DFT results

orthorhombic HfZr$_3$Se$_8$ (space group C222) | GGA-PBE | volume 27.1 Å³/atom
R8 Si (space group R-3), -1% uniaxial strain along [0001] | GGA-PBE | volume 18.2 Å³/atom; vs experiment: unstrained Si (Fd-3m): volume = 20.02 Å³/atom (298 K, diffraction)
tetragonal ScLuAl$_2$O$_6$ (space group I$\bar{4}$2m) | DFT-LDA | volume 9.3 Å³/atom
Li3ScAs2Mo2O14 (space group P-1) | GGA-PBE | volume 12.4 Å³/atom
titanite (calcium titanosilicate) (space group C2/c), (100) plane strained biaxially by +4.5% | DFT-LDA | volume 11.9 Å³/atom; vs experiment: unstrained CaTiSiO5 (C2/c): volume = 11.43 Å³/atom (diffraction)
orthorhombic LaOH (space group Fddd) | r2SCAN+SOC | volume 17.5 Å³/atom
Sr2HfNbO6 (space group P4/mmm, No. 123), +2.25% uniaxial strain along [110] | DFT-LDA | volume 13.2 Å³/atom
monoclinic SnGePb$_3$ (space group Cm) | r²SCAN | volume 36.6 Å³/atom
hexagonal Ru$_9$Rh (space group P$\bar{6}$m2), (0001) plane strained biaxially by -2% | GFN1-xTB (tight binding) | volume 13.7 Å³/atom
orthorhombic SnGeO$_4$ (space group Pnc2), (001) plane strained biaxially by +1.5% | rigid-ion Morse (force field) | volume 10.8 Å³/atom
cubic Ba$_2$ScNbS$_6$ (space group Fm$\bar{3}$m) | GGA-PBEsol | volume 23.4 Å³/atom
CoNiGe2 (space group Pmc21), -0.5% uniaxial strain along [010] | MACE-MPA-0 (machine-learned potential) | volume 13.5 Å³/atom